DFT results

[PBE+U] Lu2GdFe7Si2 (space group P63/mmc): unit-cell edge length a = 5.130 Å, c = 15.66 Å
[DFT (PBEsol)] Cr5P4I4 (space group #156): unit-cell edge length a = 7.282 Å, c = 5.868 Å, density ρ = 5.494 g cm⁻³, mean NN distance = 2.449 Å, smallest first-neighbour distance of chromium = 2.308 Å, first-shell Cr bond distance (max.) = 2.752 Å
[DFT (PBE)] marcasite-type FeSe2 (space group Pnnm), -1.2% uniaxial strain along [010] (remark: doubtful): unit-cell edge length a = 4.812 Å, cell length b = 5.706 Å, c = 3.604 Å, density ρ = 7.176 g cm⁻³, mean NN distance = 2.348 Å, smallest first-neighbour distance of iron = 2.348 Å [experimental value: FeSe2 (Pnnm): a = 4.8, b = 5.782, c = 3.583 Å (diffraction, on the paper's own axes); unstrained FeSe2 (marcasite, Pnnm): density = 7.05 g/cm³ (from X-ray cell)]
[DFT (PBE)] Nb3TaP4 (space group #25): unit-cell edge length a = 3.332 Å, cell length b = 3.343 Å, c = 11.47 Å, density ρ = 7.585 g cm⁻³, mean NN distance = 2.541 Å
[DFT (r2SCAN)] rock-salt titanium carbide, under 9 GPa: unit-cell edge length a = 4.287 Å, density ρ = 5.050 g cm⁻³, mean NN distance = 2.143 Å, smallest first-neighbour distance of titanium = 2.143 Å, first-shell Ti bond distance (max.) = 2.143 Å, (V − V_0)/V_0 = -3.185 % [experimental value: TiC (NaCl type, Fm-3m) at ambient pressure: a = 4.327 Å (298 K); TiC (fcc, Fm-3m) at ambient pressure: density = 4.93 g/cm³]
[DFT (PBE)] GaV2Sm6 (space group #71): unit-cell edge length a = 9.877 Å, cell length b = 9.919 Å, c = 10.06 Å
[rVV10] MoWSe2Te2 (space group #187), +1.5% [1-100] uniaxial strain: unit-cell edge length a = 3.504 Å, c = 13.70 Å, density ρ = 7.971 g cm⁻³, mean NN distance = 2.671 Å, smallest first-neighbour distance of tungsten = 2.599 Å, first-shell W bond distance (max.) = 2.613 Å
[rev-vdW-DF2] Pt3NiTe4 (space group R3m): unit-cell edge length a = 3.945 Å, c = 39.80 Å, density ρ = 10.72 g cm⁻³, mean NN distance = 2.590 Å, smallest first-neighbour distance of nickel = 2.509 Å, first-shell Ni bond distance (max.) = 2.608 Å
[DFT (PBE)] B2AsSb (space group #156): unit-cell edge length a = 3.552 Å, c = 5.880 Å, density ρ = 5.641 g cm⁻³, mean NN distance = 2.137 Å, smallest first-neighbour distance of arsenic = 2.090 Å, first-shell As bond distance (max.) = 2.159 Å
[DFT (PBE)] ZrHf3O8 (space group #38), +0.5% [001] uniaxial strain: unit-cell edge length a = 3.596 Å, cell length b = 7.189 Å, c = 10.54 Å, density ρ = 9.201 g cm⁻³, mean NN distance = 2.064 Å, smallest first-neighbour distance of oxygen = 2.059 Å
[DFT (PBEsol)] AlGaN2 (space group #156), 50% unlike-species pairs, P3m1 ordering: unit-cell edge length a = 3.146 Å, c = 15.29 Å, density ρ = 4.741 g cm⁻³, mean NN distance = 1.909 Å
[DFT (r2SCAN)] Al2GaBAs4 (space group #8), +0.8% [100] uniaxial strain: unit-cell edge length a = 14.41 Å, cell length b = 3.837 Å, c = 6.704 Å, density ρ = 4.384 g cm⁻³, mean NN distance = 2.284 Å, smallest first-neighbour distance of arsenic = 2.155 Å